| Compound | Space group | System | Functional | Result | experiment |
|---|---|---|---|---|---|
| InGa3O6 | Cm | - | DFT-HSE06 | calculated E_gap 3.38 eV | In0.5Ga1.5O3 (alloy, monoclinic beta-Ga2O3 type (dominant), C2/m): band gap = 4.55 eV (film) |
| VS | P63/mmc | - | DFT-r2SCAN | net magnetization 0.00 μB/atom | - |
| Ni3Sb | Pmmn | - | DFT-PBEsol | density ρ 9.97 g/cm³; energy relative to the most stable decomposition products 5 meV/atom; DOS at the Fermi level 0.73 per eV per atom | - |
| Fe3Pt5 | Ibam | - | DFT-r2SCAN | net magnetization 1.48 μB/atom | - |
| CoGa2 | P4/mmm | (101) surface, no spin | r2SCAN+rVV10 | E_surf 1.75 J m-2 | - |
| SmPaO4 | I41/amd | spin-restricted | DFT-r2SCAN | E_f -3.98 eV atom⁻¹ | - |
| Sc4Pt7Ga6 | Im-3m | - | DFT-r2SCAN | shear modulus G 89 GPa; Young's modulus of elasticity 225 GPa | - |
| Li2PdCl4 | Cmce | - | DFT-r2SCAN | bulk modulus K 25 GPa | - |
| AsTeBr | C2/m | - | r2SCAN+rVV10 | net magnetization 0.00 μB/atom | - |
| GaAl2As3 | Cc | - | DFT-HSE06 | calculated E_gap 2.08 eV | - |
| O3-NaTiO2 (10-17) | R-3m | - | DFT-r2SCAN | vacuum work function 2.36 eV | - |
| HfMoN2 | P63/mmc | - | DFT-HSE06 | net magnetization 0.33 μB/atom | - |
| SrCo4O8 | C2/m | - | r2SCAN+U | net magnetization 0.00 μB/atom | - |
| BaLa2Y2O7 | P42/mnm | - | DFT-HSE06 | calculated minimum direct band gap 5.22 eV; density ρ 5.96 g/cm³; energy relative to the most stable decomposition products 29 meV/atom | - |
| Sr2CoN2 (110) | I4/mmm | - | DFT-r2SCAN | E_surf 0.62 J m-2 | - |
| Mg3MnTe4 | I-42m | - | DFT-r2SCAN | bulk modulus K 38 GPa | - |
| Ca2PbSnTe4 | R-3m | - | GLLB-SC | calculated GLLB-SC band gap 2.16 eV | - |
| Ti2SnC MAX phase | P63/mmc | - | DFT-r2SCAN | E_f -0.80 eV atom⁻¹ | - |
| YIrAl | Pnma | - | DFT-r2SCAN | calculated E_gap 0.00 eV | - |
| TbAuGe | P63mc | - | DFT-r2SCAN | E_f -0.94 eV atom⁻¹ | - |
| Cu2ZrSn | Fm-3m | (110) surface | DFT-r2SCAN | E_surf 0.95 J m-2 | - |
| Cd2GeO4 (100) | Fd-3m | - | DFT-r2SCAN | E_surf 0.90 J m-2 | - |
| Ca3AsBr3 | Pm-3m | - | DFT-r2SCAN | net magnetization 0.00 μB/atom | - |
| palmierite-type Ba3Nb2O8 | R-3m | - | G0W0@r2SCAN | G0W0-corrected r2SCAN minimum direct band gap 6.80 eV; E_g,dir − E_g (G0W0 on r2SCAN) 0.09 eV | - |